Calculated properties

B<sub>7</sub>P<sub>2</sub>As<sub>3</sub>Sb<sub>2</sub> in R3m, biaxially strained by +2.4% in the (11-20) plane by CAM-B3LYP → V/N 14.9 Å³ per atom
Ba<sub>2</sub>Ag<sub>2</sub>SeTeF<sub>2</sub> in P4mm, biaxially strained by +3% in the (100) plane by PBEsol+D3(BJ) → computed lowest direct band-gap energy E<sub>dir</sub> 1.168 eV
KMgAs in P4/nmm by rMGGAC → computed electronic band gap 2.57 eV
magnesium metavanadate (MgV<sub>2</sub>O<sub>6</sub>) in C2/m by DFT (PBEsol) (remark: doubtful: the cells may differ in a second way, such as a distortion that only some of them made, so their differences needn't come from the stated change) → computed lowest direct band-gap energy E<sub>dir</sub> 2.678 eV
aluminium selenide (Al<sub>2</sub>Se<sub>3</sub>) in Cc, biaxially strained by -2% in the (001) plane by DFT (PBEsol) → V/N 23.7 Å³ per atom [measured: unstrained Al2Se3 (Cc): volume = 24.63 Å³/atom (diffraction)]
zinc blende boron nitride by mBEEF → V/N 5.9 Å³ per atom [measured: volume = 5.91 Å³/atom (diffraction)]
BaMg<sub>2</sub>In<sub>2</sub> in I4/mmm, with the lattice vectors of BaMg<sub>2</sub>Au<sub>2</sub> by r2SCAN meta-GGA → mean density of states in a window of roughly ±0.2 eV centred on E<sub>F</sub> 0.572 states/eV per atom
Sc<sub>6</sub>Li<sub>2</sub>CdGa<sub>3</sub> in Immm by r2SCAN meta-GGA → mean density of states in a window of roughly ±0.4 eV centred on E<sub>F</sub> 0.699 states/eV per atom, largest normal-mode wavenumber at the simulation cell's Brillouin-zone center 370.6 cm^-1, enthalpy of mixing ΔH<sub>mix</sub> from the Fm-3m end members Sc<sub>2</sub>CdGa and Sc<sub>2</sub>LiGa -7.933 meV atom⁻¹
RbAlSbH in P3m1 by r2SCAN meta-GGA → V/N 26.8 Å³ per atom
NaLiCa<sub>2</sub>AsP in Pmm2, 1/1 superlattice by DFT (PBEsol) → mean clamped-ion dielectric constant 6.404, mean long-wavelength refractive index 2.531
La<sub>4</sub>In<sub>4</sub>SeS in C2/m by HSE06 hybrid DFT → computed electronic band gap 0.00 eV
BaSeBr in Immm by r2SCAN meta-GGA (remark: without LO-TO splitting) → highest phonon wavenumber at q = 0 (without LO–TO splitting) 274 cm^-1
Y<sub>2</sub>NbVO<sub>8</sub> in I-4m2 by DFT (PBEsol) → mean κ<sub>lat</sub> (T = 300 K) 3.967 W/(m·K), lattice thermal conductivity perpendicular to the c axis at 300 K 3.597 W/(m·K), κ<sub>L</sub> along the c axis at 300 K 4.708 W/(m·K), average lattice thermal conductivity of the isotopically pure crystal at 300 K 3.969 W/(m·K)
MnGa in P2<sub>1</sub>3, at 5 GPa by HSE06 hybrid DFT → computed electronic band gap 0.00 eV
CsNbCl6 in R-3, at 8 GPa by DFT (PBEsol) → V/N 21.8 Å³ per atom
Mg<sub>2</sub>ZnCdTe<sub>4</sub> in Pm, biaxially strained by +1.2% in the (001) plane by r2SCAN meta-GGA → elastic strain energy 1.925 meV atom⁻¹, mean biaxial stress (tension positive) 0.777 GPa